[HSE] PtIn2GeO6 (space group R3), +3.6% uniaxial strain along [0001], other dimensions held: theoretical band gap = 0.00 eV
[GGA-PBEsol] MnCo7 (space group Fm-3m), at 6 GPa: lattice constant a = 6.863 Å, density = 9.605 g/cm³, mean distance to the nearest neighbour = 2.426 Å, shortest distance from Mn to its first shell of neighbours = 2.426 Å, longest distance from Mn to its first shell of neighbours = 2.426 Å, change in volume = -2.642 %
[r²SCAN+D3(BJ)] ZrSe3 (zirconium triselenide) (space group Cmcm): volume = 24.3 Å³ per atom [experiment: ZrSe3 (P21/m): volume = 23.74 Å³/atom (diffraction)]
[LDA] GeGaBiSe (space group P3m1), on the lattice of GeGaSbSe: theoretical band gap = 0.00 eV
[GGA-PBEsol] Y2Pt2In (space group P4/mbm), -1.5% biaxial strain in the (001) plane (remark: doubtful): density of states within about 0.2 eV of the Fermi level = 0.611 states/eV per atom, energy relative to the unstrained cell = 4.572 meV/atom
[GGA-PBEsol] Ag2FeCuP2O8 (space group P-4), on the lattice of Ag2FeCuAs2O8: shear modulus (Hill average) = 23.46 GPa, Young's modulus (Hill average) = 60.25 GPa, elastic constant C11 = 126.8 GPa, elastic constant C12 = 55.94 GPa, elastic constant C13 = 36.44 GPa, elastic constant C33 = 32.74 GPa
[HSE12s] ordered Sn0.25Ge0.75P (space group Pm) (remark: doubtful: it includes the strain energy of another functional's geometry): energy relative to the C2/m order = 5.143 meV/atom
[r²SCAN+rVV10] ordered GeS1.5Te0.5, freestanding sheet: density of states within about 0.2 eV of the Fermi level = 0.210 states/eV per atom
[EV93] C6H6O4 (space group P21) (remark: doubtful): hole mass (harmonic mean over directions) = 5.355 m_e
[PBEsol+D3(BJ)-ATM] Ga3Al3P4N2 (space group P3m1): theoretical band gap = 0.00 eV
[LDA] alpha-strontium metasilicate, -1.5% biaxial strain in the (010) plane, other dimensions held: theoretical smallest direct gap = 4.798 eV
[HSE] TlHBr2 (space group I4/mcm), +1.5% shear strain between [110] and [001]: theoretical band gap = 3.46 eV
[r²SCAN] CsV2S2O (space group P4/mmm): bulk modulus = 60 GPa
[PET-MAD-S 1.6 (machine-learned potential)] Ca2NiPdO6 (space group R-3), R-3 order with 100% unlike pairs: bulk modulus = 145 GPa
[GGA-PBEsol] Ca2BiTaO6 (space group C2/m): mean distance from the Ca site to its 5 nearest neighbours = 2.369 Å
[LDA] Ta2Pd4Ag3 (space group C2/m) (remark: doubtful: it includes the strain energy of another functional's geometry): energy of formation = -0.19 eV per atom